First-principles data

Q: What does GFN1-xTB (tight binding) give for orthorhombic Ga3PAs2 (space group Imm2, no. 44) (using the In3PAs2 cell parameters)?
A: The Voigt–Reuss–Hill shear modulus is 24.36 GPa, the VRH-averaged elastic modulus E is 56.10 GPa, the ν_VRH is 0.151, the polycrystalline longitudinal elastic wave velocity vl is 3.888 km/s, the transverse sound velocity vt of the polycrystalline aggregate is 2.492 km/s and the ΘD (elastic) is 269.9 K.

Task: estimate the LAK result for hexagonal SnNi2 (space group P63/mmc, no. 194) (under 10 GPa).
Answer: calculated VBM–CBM gap 0.00 eV

Task: estimate the r2SCAN result for tetragonal HfAl2BaO6 (space group P4/mmm, no. 123).
Answer: volume 10.4 Å³ per atom

Q: What does LDA give for rhombohedral Cd4KP3 (space group R-3m, no. 166)?
A: The volume is 22.9 Å³ per atom.
As measured, Cd4KP3 (R-3m) has a volume of 24.20 Å³/atom (200 K, diffraction).

Task: estimate the MACE-MPA-0 (machine-learned potential) result for Zr5CN4 (space group C2/m) (+1% biaxial strain in the (100) plane).
Answer: volume 12.5 Å³ per atom

Q: What does AM05 give for tetragonal niobium phosphide (NbP) (space group I41md, no. 109) (+1.5% biaxial strain parallel to (110))?
A: The strain energy is 9.478 meV per atom and the average in-plane stress (tensile positive) is 6.496 GPa.

Task: estimate the PBEsol result for tetragonal Pb2KRbI6 (space group P4/mmm, no. 123).
Answer: electron effective mass 0.15 m0

Task: estimate the MACE-MPA-0 (machine-learned potential) result for orthorhombic ordered In0.75Ga0.25P (space group Pmm2, no. 25).
Answer: volume 25.2 Å³ per atom